First-principles data

Cd4HgS2Te3 [Cm] | DFT-HSE06 | lattice constant a: 23.17 Å | lattice constant b: 4.455 Å | lattice constant c: 6.264 Å | density: 5.853 g/cm³ | mean distance to the nearest neighbour: 2.640 Å | β of the conventional cell: 105.7 °
SrNbB4 [P6/mmm] | DFT-PBEsol | bulk modulus: 182 GPa
ScHfNO2 [I212121], (001) biaxial strain, ε_∥ = +2%, ε_⊥ = 0 | DFT-r2SCAN | hole mass (harmonic mean over directions): 0.976 m_e | energy relative to the unstrained cell: 14.96 meV/atom | mean in-plane stress, positive in tension: 9.849 GPa
C6H8O5 [P2/c], at 4 GPa | r2SCAN+rVV10 | calculated band gap: 2.70 eV
Cu2ZnGeS2Te2 [C2] | HSE12 | calculated band gap: 1.35 eV
CrCl3 [Pm-3m], fixed MoCl3 cell | PBEsol+SOC | magnetic moment: 0.75 μB/atom [measured: unstrained CrCl3 (R-3): saturation moment per atom = 0.72 μB (in a saturating field, magnetometry)]
Sr2Pd3O5 [Cmmm], P = 15 GPa | DFT-PBEsol (remark: doubtful) | density of states within about 0.2 eV of the Fermi level: 0.594 states/eV per atom
Ca2Ni3CuGaSi [P3m1] | DFT-PBEsol | bulk modulus: 77 GPa
Ga4Al4P5As3 [Pmm2], P = 8 GPa | PBE0 (remark: doubtful) | extinction coefficient at 193 nm: 3.452
Fe2Co9Pd [P3m1] | MS-PBEl | density of states within about 0.4 eV of the Fermi level: 0.819 states/eV per atom | spin polarisation near the Fermi level: -61.99 % | largest spin moment on one atom: 2.729 μB
ZnCdGe2P2As2 [C2], +3% shear, axes [010] and [100] | DFT-r2SCAN | hole mass (harmonic mean over directions): 0.152 m_e | energy relative to the unstrained cell: 3.464 meV/atom | shear stress: 1.639 GPa
RbCrVCl6 [P-31c], biaxial ε_∥ = +1.5%, (0001) plane | MACE-MPA-0 (machine-learned potential) | volume: 29.8 Å³/atom
HfV2SnS8 [P2/m], ferromagnetic order | DFT-r2SCAN | calculated band gap: 0.00 eV
Rb3NbSe2Te2 [Fmm2] | optB88-vdW | electron effective mass: 0.87 m_e
NiGe4 [P3121], +1% biaxial strain in the (0001) plane | DFT-r2SCAN | strain normal to the (0001) plane: -0.659 %
CaLaSe2 [P4/mmm], biaxial ε_∥ = -1.5%, (001) plane | DFT (LDA) | density of states within about 0.2 eV of the Fermi level: 0.283 states/eV per atom | mean Fermi velocity: 8.490 10⁵ m/s | energy relative to the unstrained cell: 7.268 meV/atom | mean in-plane stress, positive in tension: -3.113 GPa